NaCaIrH6 in P4/nmm, +0.8% biaxial strain in the (001) plane / DFT (r2SCAN) / electron effective mass m*: 0.54 m₀
dhcp Al / DFT (PBEsol) / N(E) within ~0.2 eV of EF: 0.401 states/eV per atom / mean Fermi velocity ⟨vF⟩: 12.99 10⁵ m/s
Al4GaN2P3 in #119 / DFT (r2SCAN) / ΔEf: -0.79 eV atom⁻¹
InCr2Hf in #123 / DFT (PBEsol) (remark: not the ground state) / ΔEf: 0.29 eV atom⁻¹
Sr3BaO3 in #46 / PBEsol+D3 (remark: doubtful) / electron effective mass m*: 0.29 m₀
GaTi2N in #166 / DFT (r2SCAN) / K0: 167 GPa [observed: GaTi2N (hexagonal, P63/mmc): bulk modulus 189 GPa (fit to compression data up to about 50 GPa)]
Hf4N3 in #12 / hybrid DFT (HSE06) / K0: 234 GPa
Ga2Y2Ge2N in #139 / DFT-LDA / N(E) within ~0.2 eV of EF: 0.396 states/eV per atom
C4H20B4Cl2N2O6 in #2, uniaxial strain ∥ [010]: +2.4%, transverse dimensions constant / HSE06+D3 / average nearest-neighbor distance ⟨dNN⟩: 1.153 Å / shortest center-to-vertex distance in the H coordination polyhedron: 0.981 Å / longest H bond length in the first coordination shell: 1.089 Å
Mo4Se2TeS5 in #8 / r²SCAN+rVV10 / average distance from the Mo site to its 6 nearest neighbors: 2.504 Å
MgAuP in P63/mmc / hybrid DFT (HSE06) / N(E) within ~0.2 eV of EF: 0.070 states/eV per atom
C7H5Br2NO2 in P-1, at 1.5 GPa / HSE06+D3 / volume: 11.3 Å³ per atom [observed: C7H5Br2NO2 (P-1) at ambient pressure: volume 12.35 Å³/atom (293 K, diffraction)]
Cu9Cd2Ge in P4/mmm / MACE-MPA-0 (machine-learned potential) / ΔEf: 0.05 eV atom⁻¹
SbCl5 in #194, P = 0.5 GPa / HSE06+D3 / calculated Eg^dir: 3.051 eV
ZnMgSe2 in #160, biaxially strained by +1.6% in the (10-10) plane / DFT (PBEsol) / electron effective mass m*: 0.13 m₀
Co4Ir2MoTi in #38 / DFT (PBEsol) / lowest optical phonon frequency at Γ (imaginary shown as negative): 114.4 cm⁻¹
Mg2GeSe4 in #227 / DFT (PBEsol) / volume: 22.8 Å³ per atom
C24H22N2O4 in #2, P = 1.5 GPa / HSE06+D3(BJ) / calculated Eg^dir: 2.481 eV
Ga2Mn3Si in #65, with the lattice vectors of Mn3Al2Si / DFT (PBEsol) / magnetization M: 1.02 μB/atom
Ti4K2O9 in #12, P = 12 GPa / DFT (PBEsol) (remark: doubtful) / hole effective mass (harmonic mean over directions): 4.294 m₀
TaTiVC3 in #44 / rev-vdW-DF2 / volume: 10.0 Å³ per atom
C6H18SSi2 in C2/c / HSE06+D3 / volume: 10.0 Å³ per atom [observed: volume 10.43 Å³/atom (100 K, diffraction)]
Ga2In5As2Sb5 in #160, P = 3 GPa / PET-OMat-S (machine-learned potential) / volume: 30.7 Å³ per atom
AlMg3Pt4 in #139 / r²SCAN+SOC / ΔEf: -0.94 eV atom⁻¹